First-principles data

- Hg2SSe (R-3m, #166): revPBE density of states within about 0.2 eV of the Fermi level 0.469 states/eV per atom, mean Fermi velocity 4.858 10⁵ m/s
- rhombohedral antimony (R-3m, #166), under +4.5% shear between [0001] and [1-100]: r2SCAN (remark: doubtful: the k-mesh, or the interpolation on it, may be too coarse) density of states within about 0.2 eV of the Fermi level 0.065 states/eV per atom
- MoReS2Se2, sheet, +0.5% biaxial strain in its plane: PBE+SOC density of states within about 0.2 eV of the Fermi level 0.536 states/eV per atom
- ZrMoCu6 (Pmm2, #25): PBEsol density of states within about 0.2 eV of the Fermi level 0.433 states/eV per atom
- SnZn3Te4 (P4/mmm, #123): WC (remark: doubtful) density of states within about 0.2 eV of the Fermi level 0.338 states/eV per atom
- Al2AsN (P4/mmm, #123), -4.5% [100] uniaxial strain: LDA (VWN) density of states within about 0.2 eV of the Fermi level 0.140 states/eV per atom
- Nb3Mn3Al2 (R3m): rSCAN density of states within about 0.2 eV of the Fermi level 0.667 states/eV per atom, spin polarisation near the Fermi level 16.78 %, largest spin moment on one atom 2.929 μB
- La3Al (Pm-3m, #221): PBEsol density of states within about 0.2 eV of the Fermi level 1.283 states/eV per atom, mean Fermi velocity 3.359 10⁵ m/s, shear modulus (Hill average) 22.82 GPa, Young's modulus (Hill average) 58.26 GPa, elastic constant C11 64.60 GPa, elastic constant C12 32.87 GPa
- Mg7Zr (Fm-3m, #225): r²SCAN+rVV10 (remark: doubtful) density of states within about 0.2 eV of the Fermi level 0.844 states/eV per atom
- Ca2In3As3 (P4mm, #99), +1% [110] uniaxial strain, lateral dimensions fixed: PBEsol density of states within about 0.2 eV of the Fermi level 0.287 states/eV per atom, energy relative to the unstrained cell 0.570 meV/atom, uniaxial stress, positive in tension 0.773 GPa
- hcp gold (P6_3/mmc, #194), under biaxial strain of +1.6% in the (11-20) plane: r2SCAN density of states within about 0.2 eV of the Fermi level 0.282 states/eV per atom, mean Fermi velocity 13.83 10⁵ m/s
- rock-salt SnSb (Fm-3m): vdW-DF-C09 density of states within about 0.2 eV of the Fermi level 0.440 states/eV per atom, mean Fermi velocity 13.67 10⁵ m/s
- CuMnO2 (C2/m, #12), under +1.8% shear between [001] and [010]: PBE (remark: not the ground state) density of states within about 0.2 eV of the Fermi level 0.076 states/eV per atom, spin polarisation near the Fermi level 99.46 %, largest spin moment on one atom 3.724 μB, energy relative to the unstrained cell 0.267 meV/atom, shear stress 0.389 GPa [measured: CuMnO2 (C2/m): ordered moment = 3.03 μB (for Mn, roughly, at 4 K, by neutron diffraction, on a powder)]
- B3Al2Sb5 (R3m), at 1.5 GPa: PBE density of states within about 0.2 eV of the Fermi level 0.092 states/eV per atom
- NiZnSn8 (C222), +1.5% biaxial strain in the (100) plane: r2SCAN density of states within about 0.2 eV of the Fermi level 0.455 states/eV per atom
- Co2AgCu (P-6m2, #187), at the lattice parameters of Co2AgAl: WC density of states within about 0.2 eV of the Fermi level 1.117 states/eV per atom, mean Fermi velocity 2.804 10⁵ m/s, spin polarisation near the Fermi level -71.38 %, largest spin moment on one atom 1.748 μB
- hafnium monosilicide (HfSi) (Cmmm, #65): PBEsol density of states within about 0.2 eV of the Fermi level 0.439 states/eV per atom
- Ag2Cu3NiSn2 (Pm, #6), ε_biax = +3% in the (100) plane, all other strains zero: WC density of states within about 0.2 eV of the Fermi level 0.404 states/eV per atom
- TiTaNb2N4 (P3m1, #156), at the lattice parameters of ZrTaNb2N4: LDA density of states within about 0.2 eV of the Fermi level 0.280 states/eV per atom
- ZrTiVN3 (P3m1, #156), under biaxial strain of -1% in the (11-20) plane: WC density of states within about 0.2 eV of the Fermi level 0.485 states/eV per atom
- Zr2VCN2 (P-3m1, #164): PBEsol (remark: doubtful) density of states within about 0.2 eV of the Fermi level 0.444 states/eV per atom
- hcp lead: PBE density of states within about 0.2 eV of the Fermi level 0.579 states/eV per atom, Drude plasma energy (mean over directions) 8.364 eV, Drude plasma energy (in the basal plane) 8.210 eV, Drude plasma energy (along c) 8.664 eV, resistivity times mean free path, ρλ (mean over directions) 8.858 10⁻¹⁶ Ω m², resistivity times mean free path, ρλ (in the basal plane) 9.236 10⁻¹⁶ Ω m² [measured: Pb (Fm-3m): plasma energy = 7.36 eV (Drude fit by eye to infrared optical constants), plasma energy = 7.36 eV (from a Drude fit to permittivity)]
- Ta2SiGe (Pmmm, #47), under 6 GPa pressure: LDA density of states within about 0.2 eV of the Fermi level 0.391 states/eV per atom, mean Fermi velocity 8.500 10⁵ m/s
- Ti2CuAl (P4/mmm, #123), under biaxial strain of +0.5% in the (001) plane: PBE density of states within about 0.2 eV of the Fermi level 1.003 states/eV per atom